Calculated properties

With PBEsol, we obtain for CrVO₄ (chromium orthovanadate) (Pmn2₁) (at the lattice parameters of CrNbO₄) a near-Fermi-level density of states (DOS, window half-width ≈ 0.4 eV) of 0.482 states/eV per atom and a maximum local spin moment of 1.900 μB. As measured, unstrained CrVO4 (Cmcm) has an ordered moment of 2.1 μB (powder, for Cr, 4.2 K, low-resolution neutron diffraction).
With PW91, we obtain for the Fe-Co-Pt-Ni compound Fe₃CoPt₃Ni₅ (Pmm2) (biaxial ε_∥ = +3%, (001) plane) a near-Fermi-level density of states (DOS, window half-width ≈ 0.4 eV) of 0.886 states/eV per atom, an electron spin polarization in an energy window around E_F of -53.76 % and a maximum local spin moment of 2.998 μB.
Calculations on HfNbCN (C2) with RPBE yield a near-Fermi-level density of states (DOS, window half-width ≈ 0.4 eV) of 0.318 states/eV per atom.
Calculations on the molybdenum indium sulfide Mo₄InS₈ (F-43m) with PBEsol (remark: doubtful) yield a near-Fermi-level density of states (DOS, window half-width ≈ 0.4 eV) of 0.375 states/eV per atom and an electron spin polarization in an energy window around E_F of -16.72 %.